Simulation summary

According to GGA-PBEsol, Cd1 Pb1 S1 Te1 (#160) has an elastic-constant Debye temperature TD of 128.3 K.
At the r2SCAN meta-GGA level, anti-NiAs-type niobium mononitride shows an elastic-constant Debye temperature TD of 760.6 K. Experiment gives NbN (hexagonal epsilon-NbN, P63/mmc) a Debye temperature of 738 K (ceramic, 300 K, from elastic constants, ultrasonic interferometry).
At the HSE06 hybrid DFT level, WNb2Al (P4/mmm) shows an elastic-constant Debye temperature TD of 385.7 K.
According to GGA-PBEsol, Ag2 Hg1 S4 Si1 (#121) has an elastic-constant Debye temperature TD of 218.5 K.
According to HSE06 hybrid DFT, Ga1 Mo1 Nb1 Ti1 (#99) has an elastic-constant Debye temperature TD of 441.4 K.
According to GFN1-xTB (tight binding), Ga3BP4 (Pmm2) has an elastic-constant Debye temperature TD of 427.9 K.
At the HSE06 hybrid DFT level, TlGa4AlP6 (P3m1) shows an elastic-constant Debye temperature TD of 396.1 K.
At the GGA-PBEsol level, V2WIn (P4/mmm) shows an elastic-constant Debye temperature TD of 370.0 K.
According to GGA-PBEsol, Ag1 Cu1 Ge1 S4 Zn1 (#82) has an elastic-constant Debye temperature TD of 301.9 K.
At the HSE06 hybrid DFT level, Cd1 Sc1 Y1 (#107) shows an elastic-constant Debye temperature TD of 294.3 K.
According to r2SCAN meta-GGA, Au1 Cu1 Ga1 In1 Se3 Te1 (#1) has an elastic-constant Debye temperature TD of 192.7 K.
According to PET-OMAD-S (machine-learned potential), Br1 Cl5 Ga1 Lu1 Rb2 (#1) (remark: doubtful) has an elastic-constant Debye temperature TD of 170.6 K.
According to GGA-PBEsol, C1 Cu1 N1 Se1 (#160) has an elastic-constant Debye temperature TD of 253.3 K.
At the HSE06 hybrid DFT level, RbLiF2 (Cmcm) shows an elastic-constant Debye temperature TD of 322.3 K.
According to GGA-PBEsol, As1 Bi2 Ga1 In2 (#8) has an elastic-constant Debye temperature TD of 166.1 K.
According to GGA-PBEsol, C1 N3 Nb2 Ta2 (#38) has an elastic-constant Debye temperature TD of 647.2 K.
According to GGA-PBEsol, Hf1 Mg1 Pd1 Zr1 (#99) has an elastic-constant Debye temperature TD of 284.4 K.
According to GGA-PBEsol, Ag1 I4 Li3 (#121) has an elastic-constant Debye temperature TD of 116.6 K.
According to GGA-PBEsol, V4C3 (Cmmm) has an elastic-constant Debye temperature TD of 841.3 K.
According to GGA-PBEsol, Ca1 La1 Pt1 (#63) has an elastic-constant Debye temperature TD of 167.2 K.
At the GGA-PBEsol level, YLu3C2F4 (Cm) shows an elastic-constant Debye temperature TD of 223.1 K.
According to GGA-PBEsol, Sc2TaRu3Si3 (Amm2) has an elastic-constant Debye temperature TD of 484.9 K.
According to r2SCAN meta-GGA, Mo1 Na2 O2 Te2 (#15) has an elastic-constant Debye temperature TD of 141.4 K.
According to GGA-PBEsol, Ag2InGaO4 (Pnnm) has an elastic-constant Debye temperature TD of 330.1 K.
At the GGA-PBEsol level, Ag3 Ru5 (#38) shows an elastic-constant Debye temperature TD of 275.3 K.
According to MACE-MPA-0 (machine-learned potential), Cs1 Mg1 Na1 O2 (#15) has an elastic-constant Debye temperature TD of 291.7 K.
According to GGA-PBEsol, NaLi3Sn2O6 (P1) has an elastic-constant Debye temperature TD of 380.1 K.
At the GGA-PBEsol level, ordered Sr0.5Ca0.5Cd2Se3 (#5) shows an elastic-constant Debye temperature TD of 246.0 K.
At the GGA-PBEsol level, Cu1 Nb1 Ni1 Ru1 (#47) shows an elastic-constant Debye temperature TD of 457.8 K.
At the GGA-PBEsol level, ordered CdS0.4Se0.2Te0.4 (#119) shows an elastic-constant Debye temperature TD of 181.7 K.
According to GGA-PBEsol, ordered InAs0.5Sb0.5 (#25) has an elastic-constant Debye temperature TD of 212.9 K.
At the GGA-PBEsol level, Be1 O2 Rb2 (#139) shows an elastic-constant Debye temperature TD of 215.0 K.